Computed values

rigid-ion Morse (force field) gives Mg2ZnO3 (C2/m) (-3% biaxial strain in the (001) plane) a volume of 9.0 A^3/atom. LDA predicts that MoPtSi (F-43m, #216) has a volume of 16.6 A^3/atom. PBE gives TbMn6Sn6 (P6/mmm, #191) a volume of 17.8 A^3/atom. When TbMn6Sn6 (P6/mmm) is measured, the volume is 18.38 Å³/atom (diffraction). LDA predicts that ordered ZnSe0.4Te0.6 (I-4m2, #119) (-1.5% uniaxial strain along [001]) has a volume of 25.4 A^3/atom. PBE+D3(BJ) gives 2H-PbI2 (-1.2% biaxial strain in the (0001) plane) a volume of 41.3 A^3/atom. In experiments on unstrained PbI2 (P-3m1), the volume is 41.79 Å³/atom (diffraction). PET-OMat-S (machine-learned potential) gives IrCo7 (P-6m2, #187) (+1.5% biaxial strain in the (0001) plane) a volume of 11.7 A^3/atom. r2SCAN gives RbC8 (Fddd) a volume of 13.3 A^3/atom. PET-OMat-S (machine-learned potential) predicts that LaYAl2O6 (P4/mmm, #123) (at 20 GPa) has a volume of 9.8 A^3/atom. PBEsol gives zinc-blende AlAs (F-43m) (+2% biaxial strain in the (111) plane) a volume of 23.6 A^3/atom. When unstrained AlAs (F-43m) is measured, the volume is 22.67 Å³/atom (diffraction). PBEsol gives bcc V (at 2.5 GPa) a volume of 12.8 A^3/atom. Measurements on V (Im-3m) at ambient pressure find a volume of 13.85 Å³/atom (diffraction). PBEsol predicts that TiSiO4 (P21/c) has a volume of 9.0 A^3/atom. EAM (force field) gives Fe2CoPd2Ni3 (Pmm2, #25) a volume of 12.2 A^3/atom. PET-OMAD-S (machine-learned potential) predicts that Ge3P4 (Fd-3m) has a volume of 19.0 A^3/atom. optB88-vdW predicts that PtS2 (P-3m1, #164) (remark: doubtful: it relaxed to a cell whose proportions differ from the given one's by over 8%) has a volume of 19.2 A^3/atom. As measured, PtS2 (P-3m1) has a volume of 18.26 Å³/atom (diffraction). r2SCAN gives ordered W0.5Mo0.5N (P3m1, #156) a volume of 10.1 A^3/atom. MACE-MPA-0 (machine-learned potential) predicts that KLaHfTiO6 (Pmm2, #25) (+2.4% biaxial strain in the (100) plane) has a volume of 13.8 A^3/atom. PET-OMat-S+D3(BJ) (machine-learned potential) gives ordered Sc0.25In0.75N (Cm, #8) (+0.8% biaxial strain in the (001) plane) a volume of 15.5 A^3/atom. PBE predicts that Re3MoO12 (P4/mmm, #123) has a volume of 13.5 A^3/atom. PBEsol predicts that Li4ScNbN4 (P2/m, #10) (-3% uniaxial strain along [100]) has a volume of 9.2 A^3/atom. PET-OMAD-S (machine-learned potential) gives IrCu2Al (R3m, #160) (at 5 GPa) a volume of 12.3 A^3/atom. PET-OMat-S (machine-learned potential) gives Cr3Fe3Sn2 (P-6m2, #187) a volume of 14.0 A^3/atom. SevenNet-0 (machine-learned potential) predicts that Rb2SeCl3I3 (R3m, #160) (at 6 GPa) has a volume of 28.3 A^3/atom. PBEsol gives Ti3Co3GeSi2 (P-6, #174) a volume of 12.8 A^3/atom. LDA gives MoSTe (R3m, #160) a volume of 20.2 A^3/atom. r2SCAN gives W2CSi (R-3m, #166) a volume of 12.6 A^3/atom. PET-OMat-S+D3(BJ) (machine-learned potential) predicts that GaAl5As6 (Pmm2, #25) (-3% biaxial strain in the (001) plane) has a volume of 22.1 A^3/atom. MACE-MPA-0+D3(BJ) (machine-learned potential) gives MgSn5O6 (P4mm, #99) a volume of 17.9 A^3/atom. AM05 predicts that BePbSSe (R3m, #160) (remark: doubtful: it relaxed to a cell whose proportions differ from the given one's by over 8%) has a volume of 22.5 A^3/atom. PBE gives Zn4Sn2SiGeO12 (R3) a volume of 10.5 A^3/atom. PBEsol gives stannite Cu2HgSnSe4 a volume of 24.2 A^3/atom. Experimentally, Cu2HgSnSe4 (I-42m) has a volume of 24.25 Å³/atom (diffraction). PBEsol gives white tin (Sn) a volume of 26.9 A^3/atom. In the lab, Sn (I41/amd) shows a volume of 27.05 Å³/atom (diffraction). PBEsol predicts that Nb (Im-3m) has a volume of 17.7 A^3/atom. As measured, it has a volume of 17.98 Å³/atom (diffraction).